DFT results

TaHf2S5Se (#8), +3% biaxial strain in the (001) plane
functional: PBE+D3(BJ)
computed E_g: 0.00 eV

NbV (Cmmm), -2.4% biaxial strain in the (010) plane
functional: DFT-PBE
remark: without LO-TO splitting
maximum zone-center phonon frequency (no LO-TO splitting): 239 cm⁻¹

Ni3PtGeSi3 (#6)
functional: SCAN
D(E) averaged from about 0.2 eV below to about 0.2 eV above E_F: 0.278 states/eV per atom

GaAlN2 (P3m1), P3m1 order with 33% unlike pairs
functional: DFT-PBEsol
V/N: 10.9 Å^3/atom

monoclinic lithium metavanadate, -3% uniaxial strain along [001]
functional: DFT-PBEsol
strain-induced change in total energy: 2.822 meV per atom
stress along the uniaxial loading direction (positive for tension): -2.489 GPa

Zn3Au (#187)
functional: DFT-PBEsol
density ρ: 10.87 g/cm3
average distance from each atom to its closest neighbor: 2.649 Å
lattice parameter a: 2.878 Å
c-axis lattice parameter: 8.370 Å
avg. NN distance at the Zn site (12 neighbors): 2.767 Å

SiGe (#6)
functional: DFT-PBEsol
remark: doubtful: it includes the strain energy of another functional's geometry
formation enthalpy: 0.03 eV atom⁻¹

NbWCr2N2 (P4/nmm), +1.5% biaxial strain in the (100) plane, other dimensions held
functional: DFT-PBEsol
D(E) averaged from about 0.4 eV below to about 0.4 eV above E_F: 0.451 states/eV per atom
strain-induced change in total energy: 10.86 meV per atom
avg. in-plane stress (+ = tension): 10.15 GPa

Ru4Mn2MoZr (#166), +1.5% biaxial strain in the (0001) plane, other dimensions held
functional: DFT (LDA)
total magnetic moment per atom: 0.99 μ_B/atom

Ga5As3Sb2 (Cm), -1.5% biaxial strain in the (001) plane
functional: PET-OMAD-S (machine-learned potential)
V/N: 24.5 Å^3/atom

Pd2Ir2GeSi3 (#6)
functional: DFT-PBE
formation enthalpy: -0.54 eV atom⁻¹

CrCuO2 (R-3m), at 10 GPa
functional: PET-OMat-S (machine-learned potential)
V/N: 10.8 Å^3/atom
measured: CrCuO2 (R-3m) at ambient pressure: volume = 10.91 Å³/atom (diffraction)

PbCaSb4O12 (P-31m)
functional: DFT-PBEsol
formation enthalpy: -1.72 eV atom⁻¹

CdMgSTe (#156), +3% biaxial strain in the (0001) plane
functional: PET-OMAD-S (machine-learned potential)
remark: without LO-TO splitting
maximum zone-center phonon frequency (no LO-TO splitting): 332 cm⁻¹

Sc2AlN3 (Immm)
functional: PET-OMAD-S (machine-learned potential)
formation enthalpy: -1.76 eV atom⁻¹

hafnium titanate (#119), +2% biaxial strain in the (001) plane
functional: hybrid DFT (HSE06)
computed E_g: 3.62 eV
measured: HfTiO4 (orthorhombic, Pbcn): optical gap = 3.42 eV (nanostructure, nanocrystalline sputtered film, allowed indirect transition, optical transmission)